Simulation summary

Within r2SCAN meta-GGA, Li6Zn6V5SbO24 [P1] is found to have a formation energy of -2.2 eV/atom.

tungsten pentafluoride (WF5) [P-1] was studied in r2SCAN+rVV10, where its formation energy equals -2.8 eV/atom. As measured, WF5 (C2/m) has a formation enthalpy of -1457 kJ/mol (alkaline hydrolysis calorimetry).

Within r2SCAN meta-GGA, Zr3Co4Si4 [Immm] is found to have a formation energy of -0.7 eV/atom.

BaLaSiN3 [Cmce] was studied in r2SCAN+rVV10, where its formation energy equals -1.5 eV/atom.

Na2Hf9N12 [C2/m] was studied in r2SCAN meta-GGA, where its formation energy equals -1.7 eV/atom.

Mg3Ge2O5(OH)4 [P31m] was studied in r2SCAN+rVV10, where its formation energy equals -2.1 eV/atom.

Within r2SCAN meta-GGA, Ba2ZnO2Te [P4/mbm] is found to have a formation energy of -2.2 eV/atom.

Within r2SCAN meta-GGA, potassium trithiostannate (K2SnS3) [Pnma] is found to have a formation energy of -1.1 eV/atom.

TlBa2BiO6 [P21/c] was studied in r2SCAN meta-GGA, where its formation energy equals -1.9 eV/atom.

Ti4NbN5 [I4/m] was studied in r2SCAN meta-GGA, where its formation energy equals -1.8 eV/atom.

Within r2SCAN meta-GGA, NaMo2O5 [P-1] is found to have a formation energy of -2.0 eV/atom.

Within r2SCAN meta-GGA, Au2AlGe3As [Pmma] is found to have a formation energy of -0.1 eV/atom.

Within r2SCAN meta-GGA, YTi3O6 [P-1] is found to have a formation energy of -3.3 eV/atom.

Within r2SCAN meta-GGA, LiMnScWO6 [R3] is found to have a formation energy of -2.7 eV/atom.

Within r2SCAN meta-GGA, Ac8Rh3Pd21 [P4/mmm] is found to have a formation energy of -0.7 eV/atom.

SbTeSe4 [P2/m] was studied in r2SCAN+D4, where its formation energy equals -0.1 eV/atom.

Within optB86b-vdW, W2MoTe6 [Cmcm] is found to have a formation energy of -0.1 eV/atom.

Ba24SbN7F24 [Cm] was studied in r2SCANh, where its formation energy equals -2.9 eV/atom.

Within r2SCAN meta-GGA, Co9Ge4B2 [I-42m] is found to have a formation energy of -0.1 eV/atom.

Within r2SCAN meta-GGA, Mg2Zr6N9 [Cmc21] is found to have a formation energy of -1.7 eV/atom.

Within r2SCAN+rVV10, Cs4AsSe4 [P-1] is found to have a formation energy of -1.1 eV/atom.

Within r2SCAN meta-GGA, Dy5W(BO3)6 [P-1] is found to have a formation energy of -3.1 eV/atom.

SrNb2Se4 [Pbcm] was studied in r2SCAN+rVV10, where its formation energy equals -1.4 eV/atom.

Within r2SCAN meta-GGA, SrCaCdF6 [P-3m1] is found to have a formation energy of -3.7 eV/atom.